First-principles data

Ti3NbN4 in P4/mmm by revPBE → calculated energy gap 0.00 eV
BN in P6₃/mmc, +2.4% (0001) biaxial strain by optB88-vdW (remark: doubtful) → hole effective mass (harmonic mean over directions) 1.224 m₀
Y₂ScAlO₆ in Fm-3m by GGA-PBE → average electron effective mass 0.50 m₀
Ag₆InSi in P4/mmm by GGA-PBEsol → mean atomic volume 16.9 Å³/atom
SnGe₂S₃ in P3m1 by GGA-PBE → bulk modulus 37 GPa
B1 ScN by PET-MAD-S 1.6 (machine-learned potential) → mean atomic volume 11.2 Å³/atom; vs observed: volume = 10.94 Å³/atom (diffraction)
Al₃GaN₂As₂ in Fmm2 by GGA-PBE → near-Fermi-level density of states (DOS, window half-width ≈ 0.2 eV) 0.154 states/eV per atom
GaAlN₂ in P3m1 by GGA-PBEsol → lowest zone-center optical phonon frequency (negative if imaginary) 181.3 cm-1, relative permittivity εr (electronic contribution, averaged over directions) 5.128, mean long-wavelength refractive index 2.265, signed birefringence (nε − nω) 0.040; vs observed: Al0.5Ga0.5N (alloy, P63mc): electronic permittivity = 4.4 (film, in the basal plane, infrared ellipsometry)
GeScInSe4 in I-4m2, +2% biaxial strain in the (001) plane by GGA-PBEsol → mean atomic volume 24.1 Å³/atom
CaB₆ in Pm-3m by r²SCAN → mean atomic volume 10.1 Å³/atom; vs observed: volume = 10.17 Å³/atom (diffraction)
W₅Ge₃ in P6₃/mcm by GGA-PBEsol → formation energy per atom 0.24 eV/atom
Cd₂Sn₂S₃Se in Cm, at a pressure of 2 GPa by GGA-PBEsol → a 12.90 Å, cell length b 3.980 Å, c 6.891 Å, crystallographic density Dx 6.081 g/cm³, average nearest-neighbor distance ⟨dNN⟩ 2.716 Å, distance from cadmium to the closest atom in its first coordination shell 2.631 Å